Simulation summary

Within r²SCAN, the (130) surface of SrCaMgP2 (Cmc21) is found to have a surface energy of 0.82 J/m2. rubidium zinc phosphate (P2<sub>1</sub>) was studied in r²SCAN, where its net moment equals 0.00 μB/atom. Mg16OS15 (I-43m) was studied in r2SCANh, where its volume equals 21.7 Å³/atom. Within DD-r2SCANH with spin-orbit coupling, Bi<sub>3</sub>O<sub>6</sub>Sc (R-3) is found to have an excess of the least direct gap over the band gap by DD-r2SCANH of 0.08 eV. Within r²SCAN, a (011)-oriented HfReW surface (Imma) is found to have a work function of 3.15 eV. Within r²SCAN, AlHf<sub>2</sub>Zr (P6<sub>3</sub>/mmc) is found to have a volume of 21.4 Å³/atom. As<sub>2</sub>Ca<sub>2</sub>Cd (Cmc2<sub>1</sub>) was studied in r2SCAN+rVV10, where its density equals 4.54 g/cm³, its energy above competing phases equals -51 meV/atom and its cohesive energy equals 3.50 eV/atom. a (001)-oriented AsCaK surface (P4/nmm) was studied in r2SCAN+rVV10, where its ionization energy equals 2.66 eV. dititanium nitride (P4/mmm) was studied in r²SCAN, where its elongation of the equilibrium shape equals 1.24, its flatness of the equilibrium shape equals 1, its share of the equilibrium shape on its main form of face equals 68 %, its mean surface energy of the equilibrium shape equals 1.877 J/m² and its formation energy of a 5 nm particle equals -1.145 eV per atom. Within HSE06, defect chalcopyrite Hg2SnSe4 (I-4) is found to have a theoretical band gap of 1.09 eV. Ag on Be's site in MgBeSn2P4 (I-4) was studied in the study of a defect (r2SCAN, along one configuration coordinate), where its width of the defect's emission band at half its height, at 300 K equals 0.18 eV. Ba<sub>2</sub>MoO<sub>6</sub>Y (Fm-3m) was studied in r²SCAN, where its bulk modulus equals 149 GPa. YHf4N6 (C2/m) was studied in r²SCAN, where its net moment equals 0.00 μB/atom. BiSc<sub>6</sub>Se<sub>4</sub> (Cmcm) was studied in r²SCAN, where its density equals 5.52 g/cm³, its energy above competing phases equals 45 meV/atom, its cohesive energy equals 4.79 eV/atom and its states at Fermi level equals 0.72 per eV per atom. a (10-10)-oriented AgAl<sub>2</sub>CuO<sub>4</sub> surface (P-6m2) was studied in r2SCAN+rVV10, where its surface energy equals 1.32 J/m2. Sc10Ge3Sb3 (P-62m) was studied in r²SCAN, where its volume equals 21.5 Å³/atom. Within r²SCAN, Ge<sub>3</sub>Hf<sub>5</sub> (P6<sub>3</sub>/mcm) is found to have a density of 12.20 g/cm³, an energy above competing phases of 7 meV/atom, a cohesive energy of 6.22 eV/atom and a states at Fermi level of 0.37 per eV per atom. O<sub>9</sub>Ra<sub>3</sub>Te<sub>2</sub> (P6<sub>3</sub>/mmc) was studied in r²SCAN, where its density equals 7.84 g/cm³, its energy above competing phases equals -37 meV/atom and its cohesive energy equals 4.56 eV/atom. Within r²SCAN, Cs<sub>2</sub>O<sub>9</sub>V<sub>4</sub> (I-42d) is found to have a density of 4.08 g/cm³, an energy above competing phases of -15 meV/atom and a cohesive energy of 5.65 eV/atom. Within r²SCAN, a (201)-oriented InNb<sub>5</sub> surface (C2/m) is found to have a surface energy of 2.04 J/m2. a (0001)-oriented rhombohedral antimony(III) selenide surface (R-3m) was studied in r2SCAN+rVV10, where its surface energy equals 0.16 J/m2. Within r²SCAN, a (0001)-oriented CaSiZn surface (P6<sub>3</sub>/mmc) is found to have a work function of 1.55 eV. Within HSE06, perovskite barium tin oxide is found to have a theoretical least direct gap of 3.08 eV and a theoretical band gap with spin-orbit coupling of 2.64 eV. Measurements on it find a smallest direct gap of 3.1 eV (cubic perovskite, single crystal, optical transmission) and a band gap of 2.99 eV (cubic perovskite, single crystal, 297 K, indirect, optical transmission). The (310) surface of TlAuBr4 (C2/c) was studied in r2SCAN+rVV10 (remark: may be polar), where its surface energy equals 0.27 J/m2.